KPb2Br5 (P21/c): theory against experiment

Density. Calculations give 5.68 g/cm³ with r2SCAN+rVV10. Experiment gives 5.619 g/cm³ (monoclinic).

Band gap. Calculations give 3.45 eV with r2SCAN+rVV10 and 3.90 eV with HSE06. Experiment gives 4.12 eV (monoclinic) and 3.46 eV (optical gap, monoclinic, optical absorption edge).